Computed values

Within HSE06@PBE, the (010) surface plane of ordered Ga0.75Al0.25N (space group Cm) (t_film = 6.4 Å) is found to have a computed VBM–CBM gap of 3.19 eV. Measurements on Ga0.75Al0.25N (alloy, P63mc) find a band gap of 3.95 eV (film, 106 nm, 300 K, spectroscopic ellipsometry). Within PBEsol, Ge2SSe (space group P21/m) (remark: doubtful) is found to have an electron effective mass m* of 0.26 m₀. AlInSc3N5 (space group Imm2) was studied in PBEsol, where its average volume per atom equals 11.0 Å^3/atom. An Ag_Cd center (site 2 of 2) in MgCd2Zn3O6 (space group P3m1) (1 in every 6 substituted) was studied in PBE (remark: doubtful: the moment doesn't fit the electron count, so bands are partly filled on this k-mesh), where its computed E_gap (HOMO-LUMO) equals 0.000 eV. The (001) surface plane of OsSbS (space group P21/c) (t_film = 11.6 Å) was studied in PBEsol, where its γ_surf equals 1.41 J m-2. An O_C center (next to 6 Zr) in Zr3TaAl2C2 (space group P3m1) (1 in every 8 substituted) was studied in PBEsol, where its average DOS within approximately ±0.4 eV of the Fermi level equals 0.364 states/eV per atom. A sheet of HfZrTaSe6 (space group Cm) (1 layer) was studied in optB88-vdW, where its average DOS within approximately ±0.2 eV of the Fermi level equals 0.318 states/eV per atom. The (100) surface plane of TiNiGeSi (space group Pmn21) (t_film = 3.9 Å) was studied in PBE, where its WF equals 4.52 eV. The (11-20) surface of HfSiC2 (space group P63mc) (5.0 Å film) was studied in PBEsol, where its WF equals 3.74 eV. Within PET-OMat-S+D3(BJ) (machine-learned potential), arsenic(III) selenide (As2Se3) (space group C2/m) is found to have an average volume per atom of 23.2 Å^3/atom. In experiments on it, the volume is 23.13 Å³/atom (diffraction). An atomically thin sheet of BiSbSe3 was studied in HSE06, where its IP equals 6.01 eV. Within LDA, a neutral Hf_Li center in lithium hexafluorohafnate (Li2HfF6) (space group P-31m) (periodic cell with 27 atoms) is found to have a total spin magnetic moment of the cell of 1 μB and a highest spin moment of any atom of 0.391 μB. An In_Si center in zinc silicon nitride (ZnSiN2) (space group R3m) (1 in every 7 substituted) was studied in r²SCAN, where its computed maximum bandgap in the neighbourhood of the Fermi energy equals 1.108 eV and its computed E_gap (HOMO-LUMO) equals 0.000 eV. Within PBEsol, ordered Cd0.25Mg0.75Te (space group Pm) is found to have an orientationally averaged effective hole mass (harmonic average) of 0.418 m₀, a G_VRH of 11.64 GPa, a Hill-averaged Young's modulus of 31.62 GPa, a frequency of the highest optical mode at Γ in the computed cell of 263.9 1/cm, a Voigt-Reuss-Hill Poisson ratio ν_VRH of 0.358 and a polycrystalline longitudinal sound velocity of 3.503 km/s. Within r²SCAN, a Ge_Ga center in ordered Al0.25Ga0.75Sb (space group P-43m) (1 in every 12 substituted) is found to have a unit-cell parameter a of 6.168 angstrom, an average of the 4 shortest interatomic distances from the doping site of 2.719 angstrom and a change in average atomic volume of 0.964 %. The (001) surface of Ag (space group Fm-3m) (6.1 Å film) was studied in PBE, where its average DOS within approximately ±0.2 eV of the Fermi level equals 0.284 states/eV per atom. In3GaScAlN6 (space group Cm) was studied in r²SCAN, where its In3GaAl2N6–In3GaSc2N6 mixing energy (Cm endmembers as reference) equals 16.23 meV atom⁻¹. Within LDA, the (111) surface of Nb (space group Im-3m) (4.7 Å film) is found to have a γ_surf of 2.75 J m-2. Measurements on Nb (Im-3m) find a mean surface energy of 2.1 J/m² (high temperature, near melting point). The (11-20) surface plane of Li2FCl (space group P3m1) (t_film = 14.2 Å) was studied in PBE, where its γ_surf equals -0.07 J m-2. An atomically thin sheet of 2H-lanthanum(II) bromide (space group P63/mmc) (3L) was studied in PBE+D3(BJ), where its mean nearest-neighbour distance equals 3.035 angstrom, its thickness between the outermost atoms equals 17.62 angstrom and its average interlayer spacing equals 6.885 angstrom. Within MACE-MPA-0 (machine-learned potential), Nb3W5 (space group Im-3m) is found to have a compression modulus of 302 GPa. Within PBE, the (100) surface plane of LaAu2Si2 (space group I4/mmm) (t_film = 6.6 Å) is found to have a γ_surf of 1.09 J m-2. B2 MgAu (space group Pm-3m) was studied in r²SCAN, where its compression modulus equals 93 GPa. Within PBE, the (010) surface plane of Ni3Al2Sb2 (space group Cm) (t_film = 5.9 Å) is found to have a γ_surf of 1.11 J m-2.